First-principles data

Compound & Symmetry & Case & Functional & Remark & Result & experiment \\
\hline
RuIn3 & P42/mnm & +3% uniaxial deformation along [001], cell otherwise fixed & r2SCAN meta-GGA & - & effective mass of electrons 0.72 m₀ & - \\
Sc2GaAlO6 & Cm & under 7.5 GPa & DFT (PBE) & - & a-axis lattice constant 11.99 Å; unit-cell edge length b 3.132 Å; length of lattice vector c 5.745 Å; ρ_calc 4.364 g/cm³; average nearest-neighbor distance ⟨d_NN⟩ 1.891 Å; minimum distance from Sc to its nearest neighbors 1.990 Å & - \\
SmYO2F2 & R3m & - & r2SCAN meta-GGA & doubtful: it includes the strain energy of another functional's geometry & formation energy -4.0 eV/atom & - \\
stannic selenide & - & atomically thin sheet & DFT (PBE) & - & electron affinity (EA) 5.3 eV & - \\
TaNbC2 & R-3m & +1.2% biaxial strain in the (0001) plane & PET-OMAD-S (machine-learned potential) & - & volume 11 Å³/atom & - \\
thallium hexachlorostannate & Fm-3m & under 1 GPa & HSE06 hybrid DFT & - & theoretical minimum direct energy gap 3.590 eV & - \\
NiSn & Pnma & - & DFT-LDA & - & N(E) within ~0.2 eV of E_F 0.270 states/eV per atom & - \\
W3ReS8 & Pmm2 & -1.2% axial strain in the [001] direction & PBE+D3(BJ) & - & d_max from S to its first coordination shell 2.426 Å; average Poisson strain 0.203 % & - \\
AlBNAs & R3m & - & DFT-LDA & - & bulk modulus 156 GPa & - \\
Sn4SSe3 & Pmmm & - & DFT (PBEsol) & - & volume 26 Å³/atom & - \\
ScGa2AlO6 & R3 & - & revPBE & - & volume 10 Å³/atom & - \\
VHI & P63/mmc & - & MS2 & doubtful: it includes the strain energy of another functional's geometry & formation energy -0.1 eV/atom & - \\
TiNbAl4 & Amm2 & - & r2SCAN meta-GGA & - & volume 16 Å³/atom & - \\
magnesium difluoride & P63/mmc & - & PET-OMat-S (machine-learned potential) & - & volume 14 Å³/atom & MgF2 (P42/mnm): volume = 10.73 Å³/atom (diffraction) \\
Ba2Sn3 & Immm & biaxial ε_∥ = +0.8%, (010) plane & PET-OMat-S (machine-learned potential) & - & volume 37 Å³/atom & - \\
Ag6ZnIn & P4/mmm & -2.4% uniaxial deformation along [100], cell otherwise fixed & DFT (PBE) & - & N(E) within ~0.2 eV of E_F 0.294 states/eV per atom; energy difference ΔE with respect to the unstrained lattice 3.848 meV per atom; σ (uniaxial, tension positive) -2.675 GPa & - \\
Ca2FeTaO6 & P4/mmm & - & DFT (PBE) & - & N(E) within ~0.2 eV of E_F 0.279 states/eV per atom; spin polarization near E_F -51.52 % & - \\
Ge7Si3 & R3m & - & GFN1-xTB (tight binding) & - & volume 24 Å³/atom & - \\
Ba3Ca & Fm-3m & - & DFT-LDA & - & N(E) within ~0.2 eV of E_F 1.651 states/eV per atom & - \\
lanthanum oxytelluride & I4/mmm & - & PET-OMat-S (machine-learned potential) & - & volume 23 Å³/atom & volume = 22.26 Å³/atom (diffraction) \\
Ga3AlN4 & Cm & biaxial ε_∥ = +1%, (001) plane & DFT (PBE) & - & energy difference ΔE with respect to the unstrained lattice 2.152 meV per atom; average in-plane normal stress (+ tensile, − compressive) 3.068 GPa & - \\
CdHg5S6 & C2 & - & PW91 & - & effective mass of electrons 0.49 m₀ & - \\
In2NAs & P3m1 & - & DFT (PBEsol) & - & formation energy 0.1 eV/atom & - \\
RbLuSe2 & R-3m & -1.5% axial strain in the [0001] direction & SevenNet-0+D3(BJ) (machine-learned potential) & without LO-TO splitting & highest Γ-point phonon frequency 167 cm⁻¹ & - \\
3R-tantalum disulphide & - & - & r2SCAN+rVV10 & - & N(E) within ~0.2 eV of E_F 0.716 states/eV per atom; mean carrier speed at the Fermi energy 2.789 10⁵ m/s & - \\
GaAl2N3 & P3m1 & P3m1 chemical order, 17% hetero-pairs & DFT (PBEsol) & - & volume 11 Å³/atom & - \\
metallic lithium & Fm-3m & - & AM05 & - & volume 20 Å³/atom & volume = 21.35 Å³/atom (diffraction) \\
K2TaNbO6 & R3m & biaxial ε_∥ = -4.5%, (11-20) plane & DFT-LDA & - & theoretical electronic band gap 1.9 eV & unstrained KTa0.5Nb0.5O3 (alloy): band gap = 3.6 eV \\
TaZrS3Te & P3m1 & - & PBE+D3(BJ) & - & volume 21 Å³/atom & - \\
L12 Pt3Fe & Pm-3m & - & EAM (force field) & not the ground state & volume 14 Å³/atom & volume = 14.42 Å³/atom (diffraction) \\
Mg2GaVP4 & I-4 & biaxial ε_∥ = +1%, (100) plane & PET-OMAD-S (machine-learned potential) & - & lowest optical phonon frequency at Γ (imaginary shown as negative) 86.26 cm⁻¹ & - \\
NaTiSSe & Pmm2 & biaxial ε_∥ = +1%, (001) plane & DFT-LDA & - & N(E) within ~0.2 eV of E_F 0.796 states/eV per atom; spin polarization near E_F 50.72 %; largest local spin magnetic moment μ_spin 0.669 μ_B; energy difference ΔE with respect to the unstrained lattice 0.369 meV per atom; average in-plane normal stress (+ tensile, − compressive) 0.376 GPa & - \\